## tetragonal Sr$_{2}$ZrTiO$_{6}$ (space group P4/mcc, #124)
rigid-ion Morse (force field) results
volume: 13 Å³/atom

## CsCl-type VRu
DFT-PBE results
volume: 14 Å³/atom
expt.: volume 13.37 Å³/atom (diffraction)

## hexagonal NbReSi (space group P$\bar{6}$2m, #189)
DFT-PBE results
volume: 15 Å³/atom

## trigonal HfReS$_{2}$Se$_{2}$ (space group P3m1, #156), (0001) plane strained biaxially by +1.5%
rev-vdW-DF2 results
volume: 22 Å³/atom